{"formula": "GaLiN2Sr", "sg": "C2/m", "xc": "PBEsol ΔSCF, scaled to measurement", "estimated energy of the first Ce³⁺ 4f–5d absorption band [eV]": 2.50}